Calculations on TiBrCl (P4/nmm) with optB86b-vdW yield a calculated E<sub>gap</sub> of 0.8 eV. Calculations on Cs2 O3 Pb1 (Cmc2<sub>1</sub>) with HSE03 yield a calculated E<sub>gap</sub> of 2.5 eV. Calculations on Co3 Ir3 Mo1 Ti1 (P-4m2) (+2% (001) biaxial strain, out-of-plane dimension fixed) with PW91 yield a calculated E<sub>gap</sub> of 0.0 eV. With r2SCAN meta-GGA, we obtain for MoRu (R-3m) (on the lattice of TaRu) a calculated E<sub>gap</sub> of 0.0 eV. When unstrained Mo0.5Ru0.5 (alloy) is measured, the band gap is 0 eV (a metal, no gap). Calculations on O5 Ta2 (Cmmm) with PBE0@PBE yield a calculated E<sub>gap</sub> of 4.6 eV. In the lab, O5 Ta2 (phase not stated) shows a band gap of 4.0 eV. With HSE06@PBE, we obtain for ordered Ge<sub>0.25</sub>Si<sub>0.75</sub> (C2/m) (under 4 GPa) a calculated E<sub>gap</sub> of 1.0 eV. With DFT-LDA, we obtain for Nb1 O6 Sr2 W1 (P4/m) a calculated E<sub>gap</sub> of 0.0 eV. Calculations on cubic SrTiO<sub>3</sub> (Pm-3m) (under uniaxial strain of +3% in the [001] direction) with r2SCAN+D3(BJ) yield a calculated E<sub>gap</sub> of 2.2 eV. In the lab, unstrained SrTiO3 (cubic perovskite, Pm-3m) shows a band gap of 3.25 eV. With DFT (PBE), we obtain for Bi-IV ([010], [100] shear strain component = +1.8%) a calculated E<sub>gap</sub> of 0.0 eV. When Bi (phase not stated) is measured, the band gap is 0.8 eV (monolayer, planar honeycomb bonded to SiC(0001), topologically nontrivial gap). Calculations on Al2 B1 N3 (P3m1) (under 4 GPa) with DFT (PBE) yield a calculated E<sub>gap</sub> of 4.5 eV. With PBE0@PBE, we obtain for Ga2PCl (P-6m2) a calculated E<sub>gap</sub> of 2.1 eV. With HSE06@PBE, we obtain for MgZnO2 (P-6m2) (-1.5% biaxial strain in the (10-10) plane) a calculated E<sub>gap</sub> of 3.0 eV. Experiment gives MgZnO2 (alloy, P63mc) a band gap of 4.5 eV (film). With HSE06 hybrid DFT, we obtain for cubic ZrO2 (Fm-3m) (at 12 GPa) a calculated E<sub>gap</sub> of 5.2 eV. As measured, ZrO2 (cubic fluorite, Fm-3m) at ambient pressure has a band gap of 5.8 eV (indirect). Calculations on 14H-SiC (P3m1) with PBE0@PBE yield a calculated E<sub>gap</sub> of 3.4 eV. Experiment gives SiC (2H, P63mc) a band gap of 3.2 eV. Calculations on ordered SbSBr<sub>0.25</sub>I<sub>0.75</sub> (Pm) with HSE06@PBE (remark: doubtful: the step to a band edge, which was taken from another method's bands, may not hold here) yield a calculated E<sub>gap</sub> of 2.2 eV. Calculations on Hf1 O4 Si1 (C2) with HSE03 yield a calculated E<sub>gap</sub> of 6.0 eV. Experimentally, Hf1 O4 Si1 (amorphous) has a band gap of 6.0 eV. With DFT (PBEsol), we obtain for Ge3 Si2 Sn1 (Imm2) (under uniaxial strain of -3% in the [010] direction) a calculated E<sub>gap</sub> of 0.1 eV. Calculations on Ge2N2O (Cmc21) with DFT (PBE) yield a calculated E<sub>gap</sub> of 2.5 eV. Calculations on O5 Sb1 Ta1 (Cmmm) with HSE06 hybrid DFT yield a calculated E<sub>gap</sub> of 2.3 eV. Calculations on Al2 As2 Ga1 P1 (P3m1) (uniaxial strain ∥ [0001]: +1%, transverse dimensions constant) with GW (G0W0 from LDA) yield a calculated E<sub>gap</sub> of 1.5 eV. Calculations on Ga1 Se1 Te1 Tl1 (C2) ([100], [010] shear strain component = +2.25%) with PBE0@PBE (remark: doubtful: the k-points may have missed a band edge, or a crossing of bands) yield a calculated E<sub>gap</sub> of 1.2 eV. With PBE+D3(BJ), we obtain for Mo3ReS5Se3 (Pm) (+2% uniaxial strain along [010], other dimensions held) a calculated E<sub>gap</sub> of 0.0 eV. Calculations on Ca4 O5 Zn1 (I4/m) with DFT (PBE) yield a calculated E<sub>gap</sub> of 3.0 eV. With r2SCAN meta-GGA, we obtain for In7P4As2Sb (Cm) a calculated E<sub>gap</sub> of 0.3 eV. With PBE+D3, we obtain for beta-NaS (biaxially strained by -1.5% in the (11-20) plane) a calculated E<sub>gap</sub> of 1.2 eV. With PBE+rVV10L, we obtain for TiB (Pnma) (+0.5% biaxial strain in the (001) plane) a calculated E<sub>gap</sub> of 0.0 eV. When unstrained TiB (Pnma) is measured, the band gap is 0 eV (a metal, no gap). With r2SCAN+D4, we obtain for In2PAs (I-42d) (+1.5% uniaxial strain along [001], other dimensions held) a calculated E<sub>gap</sub> of 0.5 eV. Calculations on As3 B3 Ga1 Sb1 (R3m) with r2SCAN meta-GGA yield a calculated E<sub>gap</sub> of 0.3 eV. With DFT (PBE), we obtain for Ge1 Pd1 Pt3 Si3 (Pm) (under uniaxial strain of -2.4% in the [010] direction) a calculated E<sub>gap</sub> of 0.0 eV. Calculations on VOF3 (P21/c) with HSEsol yield a calculated E<sub>gap</sub> of 5.2 eV. With DFT (PBEsol), we obtain for C1 Hf1 N3 Zr3 (Amm2) (under uniaxial strain of -3.6% in the [001] direction) a calculated E<sub>gap</sub> of 0.0 eV. Calculations on a sheet of Sb2S3 with HSE06 hybrid DFT yield a calculated E<sub>gap</sub> of 1.1 eV.